When anosovite-type tantalum(V) nitride is calculated with DFT (PBEsol), the electron effective mass m* is 0.38 m₀.
When an isolated sheet of vanadium ditelluride is calculated with r2SCAN meta-GGA (remark: doubtful), the DOS near E<sub>F</sub> (about ±0.2 eV) is 0.600 states/eV per atom and the spin polarisation in the vicinity of the Fermi level is 74.54 %.
When Cr<sub>2</sub>MoO<sub>9</sub> (space group Cmmm) is calculated with PBE+rVV10L, the magnetic moment is 0.03 μB/atom.
When ScLuAl<sub>2</sub>Se<sub>6</sub> (space group P2<sub>1</sub>/c) is calculated with HSE06 hybrid DFT, the calculated band gap is 1.38 eV.
We ran PBE+D3(BJ) on Hf2ZrNbTe8 (space group P-3m1) and found that its cell volume per atom is 27.3 A^3/atom.
We ran r2SCAN meta-GGA on LaLuAl2O6 (space group R32) (+2.4% biaxial strain in the (0001) plane) (remark: doubtful) and found that its strain energy per atom is 17.25 meV per atom.
When Mn<sub>2</sub>PdCdSb<sub>2</sub> (space group R3m) (on the lattice of Mn2NiCdSb2) is calculated with DFT (PBEsol), the ⟨d<sub>NN</sub>⟩ is 2.664 Å and the ⟨d<sub>NN</sub>⟩ (Pd site, 8-fold coordination) is 2.624 Å.
We ran DFT-LDA on Ag<sub>2</sub>Y (space group Fd-3m) (on the lattice of Li2Y) and found that its DOS near E<sub>F</sub> (about ±0.2 eV) is 0.863 states/eV per atom, its G<sub>H</sub> is 12.89 GPa, its E<sub>VRH</sub> is 36.12 GPa, its elastic constant C<sub>11</sub> is 83.86 GPa, its elastic constant C<sub>12</sub> is 49.65 GPa and its elastic constant C<sub>44</sub> is 10.65 GPa.
When B2 MnPd (space group Pm-3m) (+1.5% biaxial strain in the (001) plane) is calculated with SCAN, the magnetic moment is 0.00 μB/atom.
We ran DFT (PBEsol) on ZrAlFe<sub>4</sub> (space group Pmma) (spins ferromagnetic) and found that its cell volume per atom is 12.9 A^3/atom.
Measurements on MoSe2 (2H, P63/mmc) find a bulk modulus of 45.7 GPa (high-pressure X-ray diffraction). We ran DFT-LDA on 2H-molybdenum diselenide (at 1 GPa) and found that its bulk modulus K is 63 GPa.
We ran DFT (PBE) on hercynite (iron aluminate) (+2% uniaxial strain along [110], other dimensions held) and found that its ⟨d<sub>NN</sub>⟩ is 1.951 Å, its minimum distance from Al to its nearest neighbors is 1.939 Å and its longest Al–neighbour distance in the first coordination sphere is 1.958 Å.
When RuCu (space group Pm-3m) (on the lattice of NiCu) is calculated with DFT (PBEsol), the DOS near E<sub>F</sub> (about ±0.2 eV) is 0.937 states/eV per atom and the average electron speed at the Fermi level is 4.661 10⁵ m/s.
In experiments on SiC (3-layer polytype, F-43m), the highest zone-centre phonon is 795 cm⁻¹ (Raman). When wurtzite silicon carbide is calculated with DFT (PBE) (remark: without LO-TO splitting), the top zone-centre optical mode is 815 cm^-1.
We ran rigid-ion Morse (force field) on SnGeO<sub>4</sub> (space group P2<sub>1</sub>/c) (+1.5% biaxial strain in the (100) plane) and found that its cell volume per atom is 10.8 A^3/atom.
When Ta<sub>3</sub>V<sub>3</sub>Mn<sub>4</sub>Ge<sub>6</sub> (space group P-62m) is calculated with DFT (PBE), the calculated band gap on the k-point mesh, which may exceed the true gap (0 if below 0.1 eV) is 0.00 eV.